Benchmark for PbAl2O4 (P1)

Volume. Calculations give 15.03 Å³/atom with r2SCAN and 15.69 Å³/atom with PBE. Experiment gives 14.14 Å³/atom (diffraction).